| Crystal | Space group | Method | Mean atomic volume [Å^3/atom] | experimental value |
|---|---|---|---|---|
| hexagonal Ti$_2$N | P6$_3$mc, #186 | r²SCAN | 12.4 | Ti2N (I41/amd): volume 12.58 Å³/atom (diffraction) |